First-principles data

Calculations on AlCs2F5 (P4/mmm) with sX-LDA yield a calculated band gap of 8.10 eV.

With HSE06, we obtain for HgSn3Pb2Se6 (Cm) an average volume per atom of 28.8 Å3/atom.

With GFN1-xTB (tight binding), we obtain for Ga2Al3As5 (Cm) (remark: without LO-TO splitting) an ω_max(Γ) of 343 1/cm.

With HSE06, we obtain for Ti2ZnSn (P4/mmm) an elastic Debye temperature θ_D of 357.9 K.

Calculations on SnSr2S3 (C2/c) with PBEsol yield an ε_∞ (isotropic average) of 7.476 and a static refractive index n(0) averaged over directions of 2.734.

With rMS-RPBEl, we obtain for PtSrO3 (P6322) a heat of formation of -1.42 eV per atom.

Calculations on Ga3InP2As2 (P3m1) (under an applied pressure of 4 GPa) with GFN1-xTB (tight binding) (remark: without LO-TO splitting) yield an ω_max(Γ) of 385 1/cm.

Calculations on AlZnBO4 (I-4) (under an applied pressure of 8 GPa) with r²SCAN yield a calculated band gap of 5.07 eV.

With HSE06, we obtain for rock-salt ZnTe (Fm-3m) an average volume per atom of 23.6 Å3/atom. As measured, ZnTe (F-43m) has a volume of 28.08 Å³/atom (diffraction).

With PET-OMat-S (machine-learned potential), we obtain for MoGeSi (Cmmm) a G_Hill of 141.3 GPa, a Hill Young's modulus E_H of 334.8 GPa, a ν_H of 0.185, a longitudinal sound velocity v_l (polycrystalline) of 6.963 km/s, a S-wave velocity of the polycrystalline material of 4.329 km/s and an elastic Debye temperature θ_D of 583.4 K.

Calculations on ZnMg3Si2O8 (Cm) ([001] axis strained uniaxially by +1%) with r²SCAN yield an average volume per atom of 8.8 Å3/atom.

With LDA, we obtain for RhIr2Fe (I-4m2) a net magnetic moment μ of 0.44 μB/atom.